Computed values

compound; symmetry; case; method; remark; result; observed
ordered WSe0.5Te1.5; -; two-dimensional crystal; DFT-PBEsol; doubtful: the gap is so narrow that the bands may be crossed or inverted; theoretical smallest direct gap 0.124 eV; -
trigonal ordered GaSe0.5S0.5; P3m1; -; MACE-MPA-0+D3(BJ) (machine-learned potential); -; volume 23.4 Å³ per atom; -
orthorhombic ordered Sn0.3Ge0.3Si0.4; Imm2; +0.75% uniaxial strain along [010]; DFT-PBE; -; "energy relative to the unstrained cell 0.394 meV/atom; uniaxial stress, positive in tension 0.652 GPa"; -
trigonal CdB2I8; P-3m1; -; PBE+D3(BJ); -; theoretical band gap 0.62 eV; -
rhombohedral In4AlAs2Sb3; R3m; -; DFT-PBEsol; -; "lattice constant a 4.436 Å; lattice constant c 54.42 Å; density 5.380 g/cm³; mean distance to the nearest neighbour 2.692 Å"; -
tetragonal CsAgFCl; P4/mmm; -; GW (G0W0@PBEsol); -; theoretical smallest direct gap 2.954 eV; -
SrPbZrTiO6; P4mm; -; DFT-PBEsol; -; theoretical smallest direct gap 2.262 eV; -
NaScZn4P4; P2/m; -; DFT-PBEsol; doubtful; "shear modulus (Hill average) 48.34 GPa; Young's modulus (Hill average) 120.1 GPa; Poisson's ratio (Hill average) 0.242; longitudinal speed of sound in a polycrystal 5.714 km/s; transverse speed of sound in a polycrystal 3.335 km/s; elastic Debye temperature 425.6 K"; -
orthorhombic MnFe6Pt; Cmmm; -; PET-OMat-S (machine-learned potential); -; volume 12.1 Å³ per atom; -
tetragonal RbN2; I4/mmm; -; PET-OMAD-S (machine-learned potential); -; bulk modulus 17 GPa; -
trigonal In2GaAl3P6; P3m1; -; GFN1-xTB (tight binding); -; volume 23.1 Å³ per atom; -
trigonal ordered AlAs0.75P0.25; P3m1; -; SevenNet-l3i5+D3(BJ) (machine-learned potential); -; bulk modulus 79 GPa; -
trigonal Sr2GeReO6; P-3m1; -; DFT-PBEsol; not the ground state; energy of formation -2.00 eV per atom; -
rhombohedral Al2Se3; R3; +0.75% biaxial strain in the (0001) plane; DFT-r2SCAN; -; mean electron mass 0.20 electron masses; -
rhombohedral InYN2; R3m; -; WC; -; lowest optical phonon at the zone centre (negative if imaginary) 81.41 cm⁻¹; -
ScB3P4; Amm2; on the lattice of AlB3P4; rVV10; -; "mean distance to the nearest neighbour 1.935 Å; mean distance from the Sc site to its 3 nearest neighbours 2.206 Å"; -
Ta2O5; Cmmm; +0.75% biaxial strain in the (001) plane; WC; -; theoretical smallest direct gap 2.768 eV; unstrained Ta2O5 (Amm2): band gap = 4.0 eV (powder, diffuse reflectance)
MnFeCo3Ni3; P4mm; +2% uniaxial strain along [110], other dimensions held; DFT-PBEsol; -; net moment 1.40 μB per atom; -
tetragonal Pb2MnHgO4; P4/mmm; at 7.5 GPa; DFT-HSE06; -; largest spin moment on one atom 2.890 μB; -
monoclinic In6Se5S; Cm; -; MACE-MPA-0+D3(BJ) (machine-learned potential); -; volume 29.6 Å³ per atom; -
AuIn2Sn2; C2/c; +2.4% uniaxial strain along [001]; PET-OMat-S (machine-learned potential); -; volume 26.1 Å³ per atom; -
orthorhombic ZrTi2Zn2Sn2; Fmmm; -2% biaxial strain in the (010) plane; PET-OMAD-S (machine-learned potential); -; "energy relative to the unstrained cell 11.48 meV/atom; mean in-plane stress, positive in tension -5.322 GPa"; -
orthorhombic InGaAsSb; Pmm2; -; SCAN; -; energy of formation -0.21 eV per atom; -
hexagonal InTe; P6_3/mmc; -; PET-OMAD-S+D3(BJ) (machine-learned potential); without LO-TO splitting; top optical phonon 209 cm⁻¹; -